Within PET-OMat-S (machine-learned potential), ZrWN2 in P63/mmc, no. 194 is found to have an elastic constant C44 of 193.7 GPa.
Within PET-MAD-S 1.6 (machine-learned potential), AlGa2P2Sb in P3m1, no. 156 is found to have an elastic constant C44 of 36.23 GPa, a Poisson's ratio (Hill average) of 0.254, a Vickers hardness (empirical estimate) of 5.958 GPa, a longitudinal speed of sound in a polycrystal of 5.330 km/s, a transverse speed of sound in a polycrystal of 3.062 km/s and an elastic Debye temperature of 355.9 K.
Within PET-MAD-S 1.6 (machine-learned potential), InCaLiF6 in P-31c, no. 163 is found to have an elastic constant C44 of 44.29 GPa, a Poisson's ratio (Hill average) of 0.302, a longitudinal speed of sound in a polycrystal of 5.096 km/s, a transverse speed of sound in a polycrystal of 2.714 km/s and an elastic Debye temperature of 381.7 K.
Within PET-MAD-S 1.6 (machine-learned potential), InBNSb in R3m, no. 160 is found to have an elastic constant C44 of 12.14 GPa.
Cd4S2SeTe in P3m1 was studied in Stillinger-Weber (force field), where its elastic constant C44 equals 29.03 GPa, its Poisson's ratio (Hill average) equals 0.259, its longitudinal speed of sound in a polycrystal equals 4.159 km/s, its transverse speed of sound in a polycrystal equals 2.371 km/s and its elastic Debye temperature equals 259.6 K.
WNbTiC3 in P3m1, no. 156 was studied in MACE-MPA-0 (machine-learned potential), where its elastic constant C44 equals 205.9 GPa, its Poisson's ratio (Hill average) equals 0.278, its longitudinal speed of sound in a polycrystal equals 7.644 km/s, its transverse speed of sound in a polycrystal equals 4.242 km/s and its elastic Debye temperature equals 640.0 K.
Within MACE-MPA-0+D3(BJ) (machine-learned potential), GaInY2O6 in R3, no. 146 is found to have an elastic constant C44 of 58.84 GPa, a Poisson's ratio (Hill average) of 0.329, a longitudinal speed of sound in a polycrystal of 6.331 km/s, a transverse speed of sound in a polycrystal of 3.196 km/s and an elastic Debye temperature of 453.5 K.
Mn2CoPdGe2 in P-6m2 was studied in MACE-MPA-0 (machine-learned potential), where its elastic constant C44 equals 30.20 GPa, its Poisson's ratio (Hill average) equals 0.349, its longitudinal speed of sound in a polycrystal equals 4.745 km/s, its transverse speed of sound in a polycrystal equals 2.285 km/s and its elastic Debye temperature equals 318.8 K.
Within PET-MAD-S 1.6 (machine-learned potential), NbAs in I41md, no. 109 (in the NbP lattice) is found to have an elastic constant C44 of 112.6 GPa, a Poisson's ratio (Hill average) of 0.290, a longitudinal speed of sound in a polycrystal of 6.599 km/s, a transverse speed of sound in a polycrystal of 3.591 km/s and an elastic Debye temperature of 473.5 K. Measurements on unstrained NbAs (Weyl semimetal phase, I41md) find a Debye temperature of 450 K (single crystal, calorimetric, thermal relaxation calorimetry).
In2CS in P3m1, no. 156 was studied in LDA (remark: doubtful), where its elastic constant C44 equals 19.32 GPa, its Poisson's ratio (Hill average) equals 0.319, its longitudinal speed of sound in a polycrystal equals 4.633 km/s, its transverse speed of sound in a polycrystal equals 2.389 km/s and its elastic Debye temperature equals 292.0 K.
Sn2Si3Ge5 in I-4m2, no. 119 was studied in SevenNet-l3i5 (machine-learned potential), where its elastic constant C44 equals 28.61 GPa, its Poisson's ratio (Hill average) equals 0.324, its Vickers hardness (empirical estimate) equals 3.992 GPa, its longitudinal speed of sound in a polycrystal equals 4.689 km/s, its transverse speed of sound in a polycrystal equals 2.391 km/s and its elastic Debye temperature equals 274.3 K.
Within GFN1-xTB (tight binding), wurtzite AlAs in P63mc, no. 186 is found to have an elastic constant C44 of 22.05 GPa, a Poisson's ratio (Hill average) of 0.321, a Vickers hardness (empirical estimate) of 4.141 GPa, a longitudinal speed of sound in a polycrystal of 5.158 km/s, a transverse speed of sound in a polycrystal of 2.651 km/s and an elastic Debye temperature of 317.0 K. In experiments on AlAs (F-43m), the Poisson's ratio is 0.27, the longitudinal speed of sound is 5.7 km/s (approximate, derived from GaAs/AlAs superlattice line frequencies with elastic model, along growth axis, Raman folded acoustic phonons) and the Debye temperature is 416 K (single crystal). In experiments on AlAs (sphalerite, F-43m), the microindentation hardness is 5 GPa (50 g load).
Within GFN1-xTB (tight binding), Sn5Ge2Si3 in R3m, no. 160 is found to have an elastic constant C44 of 18.24 GPa.
Within MACE-MPA-0+D3(BJ) (machine-learned potential), ZnHgS2 in P3m1, no. 156 is found to have an elastic constant C44 of 14.80 GPa, a Poisson's ratio (Hill average) of 0.369, a longitudinal speed of sound in a polycrystal of 3.804 km/s, a transverse speed of sound in a polycrystal of 1.735 km/s and an elastic Debye temperature of 206.0 K.
Within MACE-MPA-0 (machine-learned potential), Ti4CuPd in P4/mmm, no. 123 is found to have an elastic constant C44 of 26.89 GPa, a Poisson's ratio (Hill average) of 0.397, a longitudinal speed of sound in a polycrystal of 4.604 km/s, a transverse speed of sound in a polycrystal of 1.902 km/s and an elastic Debye temperature of 242.3 K.
Within MACE-MPA-0 (machine-learned potential), Ga2CaSi2O8 in P-3c1, no. 165 is found to have an elastic constant C44 of 32.64 GPa.